DFT (LDA) predicts that the (10-10) facet of CrRu2 (space group No. 194) (14.2 Å film) has a density of states within about 0.2 eV of the Fermi energy of 0.835 states/eV per atom, a spin polarisation of the electronic states near the Fermi level of 15.23 % and a maximum spin magnetic moment on a single atom of 2.258 Bohr magnetons.
hybrid DFT (HSE06) gives the (010) facet of Sr2Ir2CuSi3 (space group No. 38) (4.2 Å film) a density of states within about 0.2 eV of the Fermi energy of 0.274 states/eV per atom.
r²SCAN+SOC predicts that Mg3Ga (space group No. 221) has a density of states within about 0.2 eV of the Fermi energy of 0.360 states/eV per atom and a mean carrier speed at the Fermi energy of 10.40 10⁵ m/s.
DFT (PBEsol) predicts that the (001) facet of PdNi2B (space group No. 63) (6.6 Å film) has a density of states within about 0.2 eV of the Fermi energy of 0.678 states/eV per atom.
hybrid DFT (HSE06) gives a (11-20)-oriented film of TaWC2 (about 7 Å thick, with Mo for the outermost Ta) a density of states within about 0.2 eV of the Fermi energy of 0.416 states/eV per atom.
hybrid DFT (HSE06) predicts that Mg3Y3AuCu2 (space group No. 189) has a density of states within about 0.2 eV of the Fermi energy of 0.719 states/eV per atom.
DFT (PBEsol) predicts that the (010) facet of Sc6BiSe3 (space group No. 11) (3.8 Å film) has a density of states within about 0.2 eV of the Fermi energy of 1.491 states/eV per atom.
DFT (PBEsol) gives ZrPtGe (space group No. 186) a density of states within about 0.2 eV of the Fermi energy of 0.263 states/eV per atom, a Hill-averaged shear modulus G_H of 67.75 GPa, a Young's modulus (Voigt–Reuss–Hill average) of 177.5 GPa, an elastic stiffness constant C11 of 272.9 GPa, an elastic stiffness constant C12 of 151.8 GPa and an elastic stiffness constant C13 of 97.53 GPa.
DFT (r2SCAN) predicts that a nanosheet of NbW4S10 (space group No. 8) (2 layers) has a density of states within about 0.2 eV of the Fermi energy of 0.241 states/eV per atom.
MS0 gives the (001) surface of HfRhSi (space group Pnma) (11.1 Å film) a density of states within about 0.2 eV of the Fermi energy of 0.753 states/eV per atom.
hybrid DFT (HSE06) predicts that the (110) surface of Hf3GaN (space group Cmcm) (6.4 Å film) has a density of states within about 0.2 eV of the Fermi energy of 0.538 states/eV per atom.
r²SCAN+SOC predicts that the (10-10) facet of Y2ZrZn3 (space group No. 164) (12.6 Å film) has a density of states within about 0.2 eV of the Fermi energy of 0.938 states/eV per atom.
DFT (PBEsol) gives VPd3 (space group P63/mmc) a density of states within about 0.2 eV of the Fermi energy of 0.834 states/eV per atom, a spin polarisation of the electronic states near the Fermi level of 53.16 %, a Hill-averaged shear modulus G_H of 76.51 GPa, a Young's modulus (Voigt–Reuss–Hill average) of 205.2 GPa, an elastic stiffness constant C11 of 343.5 GPa and an elastic stiffness constant C12 of 155.5 GPa. Experimentally, VPd3 (I4/mmm) has a shear modulus of 75.5 GPa (ultrasonic sound velocities at 10 MHz).
DFT (r2SCAN) gives the (11-20) facet of MoSiC2 (space group No. 160) (4.6 Å film) a density of states within about 0.2 eV of the Fermi energy of 0.388 states/eV per atom.
DFT (r2SCAN) predicts that Sc3AuAl2 (space group No. 123) has a density of states within about 0.2 eV of the Fermi energy of 0.619 states/eV per atom.
DFT (r2SCAN) gives the (11-20) surface of Sc6BiO12 (space group R-3) (9.4 Å film) a density of states within about 0.2 eV of the Fermi energy of 0.599 states/eV per atom.